Calculated properties

Crystal	Space group	System	Method	Mean atomic volume [A^3/atom]	experimental value
orthorhombic Hf2TiNbN4	Cmmm, no. 65	-	SevenNet-0 (machine-learned potential)	11	-
tetragonal CePdGa6	P4/mmm, no. 123	-1% biaxial strain in the (100) plane	SevenNet-0 (machine-learned potential)	19	-
Pt2Ni2GeSi3	Pm	+1.5% uniaxial strain along [100]	PET-OMat-S (machine-learned potential)	14	-
monoclinic Ir2PtPdSi4	Pm, no. 6	-	PET-MAD-S 1.6 (machine-learned potential)	15	-
pyrite-type PtSb2	Pa-3, no. 205	+1% biaxial strain in the (001) plane	PET-OMat-S (machine-learned potential)	24	unstrained PtSb2 (Pa-3): volume = 22.28 Å³/atom (diffraction)
rhombohedral MgCoO2	R-3m, no. 166	at 2 GPa	rigid-ion Morse (force field)	9	-
RuNiGeSi	P21/m	+3% biaxial strain in the (010) plane	PBE	14	-
trigonal Co10NiCu	P3m1, no. 156	+0.8% biaxial strain in the (0001) plane	PBE	11	-